Simulation summary

With PBE+D3(BJ), we obtain for HfSe2 (hafnium selenide) (P63/mmc) (P = 2 GPa) a mass per unit volume of 8.085 g/cm^3, an average nearest-neighbour interatomic distance of 2.672 Å and a minimum distance from Hf to any other atom of 2.672 Å. Measurements on HfSe2 (P-3m1) at ambient pressure find a density of 7.46 g/cm³.
Calculations on InB7N4P4 (Pmm2) with PET-MAD-S 1.6+D3(BJ) (machine-learned potential) (remark: without LO-TO splitting) yield a highest-frequency Γ mode without LO–TO splitting of 1266 cm-1.
With GGA-PBE, we obtain for Co-åkermanite (Ca2CoSi2O7) (ferromagnetic (100) sheets with alternating magnetization) a largest atomic spin magnetic moment of 2.375 Bohr magnetons and a relative energy (reference: run with ferromagnetic initial moments) of -9.96 meV per Co atom. Experimentally, Ca2CoSi2O7 (P-421m) has an ordered moment of 3.1 μB (for Co, give or take 0.2, at 2 K, by neutron diffraction, on a single crystal).
With GGA-PBE, we obtain for ScBSe3 (I-4m2) (-1.5% biaxial strain in the (001) plane) an ε⊥ (normal to the (001) plane) of 0.636 %.
With rev-vdW-DF2, we obtain for SnTiTe4 (P-3m1) (at 3 GPa) a volume of 27.4 Å³ per atom.
With PBE+D3, we obtain for MgPbZn2Te4 (magnesium lead zinc telluride) (P-4m2) a volume of 33.8 Å³ per atom.
Calculations on rock salt YSb (Fm-3m) (P = 3 GPa) with MACE-MPA-0 (machine-learned potential) yield a volume of 28.7 Å³ per atom. As measured, YSb (Fm-3m) at ambient pressure has a volume of 29.28 Å³/atom (diffraction).
Calculations on the Ru-Ni-Pt compound RuNiPt2 (P4/mmm) with RPBE yield a net magnetization of 0.18 μB per atom.
Calculations on ordered Si0.25Ge0.75O2 (Immm) ((001) biaxial strain, ε = -2%) with rigid-ion Morse (force field) yield an E_strained − E_unstrained of 16.05 meV atom⁻¹ and an average of the two in-plane principal stresses (tension taken as positive) of -14.59 GPa.
Calculations on ordered Cd0.5Zn0.5Te (P-4m2) with MACE-MPA-0 (machine-learned potential) yield a ΔEf of -0.48 eV per atom.
With rev-vdW-DF2, we obtain for PbO (lead oxide) (Pmn21) ((010) biaxial strain, ε = -0.8%) a length of lattice vector a of 3.500 Å, a b lattice parameter of 6.090 Å, a c lattice constant of 3.542 Å, a mass per unit volume of 9.818 g/cm^3, an average nearest-neighbour interatomic distance of 2.251 Å and a shortest Pb–X distance (X in the first shell) of 2.251 Å. When PbO (phase not stated) is measured, the density is 9.53 g/cm³ (specific gravity; yellow lead oxide, sold as litharge).
Calculations on Ta2Mo2CN3 (C2/m) with MACE-MPA-0 (machine-learned potential) (remark: doubtful: it relaxed to a cell whose proportions differ from the given one's by over 8%) yield a lowest zone-centre optic mode frequency (negative when imaginary) of 103.9 cm-1.
With GFN1-xTB (tight binding), we obtain for ordered MoS1.5Se0.5 (P-3m1) ((0001) biaxial strain, ε = +1%) (remark: doubtful: it relaxed to a cell whose proportions differ from the given one's by over 8%) an effective mass of electrons of 0.86 m0.
With PBE+D3(BJ), we obtain for SiC (P3m1) (remark: doubtful: it includes the strain energy of another functional's geometry) a total-energy difference E − E_P63mc of 1.04 meV atom⁻¹.
Calculations on MoAl5 (P6322) (+2% uniaxial strain along [0001], other dimensions held) with GGA-PBEsol yield a D(E) averaged from about 0.4 eV below to about 0.4 eV above EF of 0.206 states/eV per atom, an E_strained − E_unstrained of 5.129 meV atom⁻¹ and a uniaxial stress (tension positive) of 5.311 GPa.
Calculations on MnFe (Pm-3m) (-1.5% uniaxial strain along [111]) with GGA-PBEsol yield a volume of 10.6 Å³ per atom.
With GGA-PBE, we obtain for MgCuO2 (magnesium copper oxide) (Pm) a minimum distance from Cu to any other atom of 1.941 Å.
Calculations on ordered OsGe0.25Si0.75 (R3) ((11-20) biaxial strain, ε = -3%) with mBJ yield a hole effective mass mh* harmonically averaged over directions of 0.975 m0.
Calculations on SrAl2ZrO6 (strontium aluminum zirconium oxide) (P4/mmm) (P = 8 GPa) with HSE06@PBE yield a calculated energy band gap of 3.67 eV.
With GGA-PBEsol, we obtain for AgAuI2 (silver gold iodide) (P3m1) a ΔEf of -0.19 eV per atom.
Calculations on B2 YZn ((111) biaxial strain, ε = -1%) with GGA-PBEsol (remark: without LO-TO splitting) yield a highest-frequency Γ mode without LO–TO splitting of 153 cm-1.
Calculations on marcasite-type NiSb2 ((010) biaxial strain, ε = -1.5%) with GGA-PBE yield a maximum first-shell bond length around nickel of 2.572 Å and an ε⊥ (normal to the (010) plane) of 0.868 %.
With GGA-PBE, we obtain for Cr6Ru4Ni2B (chromium ruthenium nickel boride) (Fd-3m) a largest atomic spin magnetic moment of 0.000 Bohr magnetons.
Calculations on ordered Ta0.25Nb0.75Bi (Pmm2) (P = 1.5 GPa) with MS2 yield a volume of 22.2 Å³ per atom.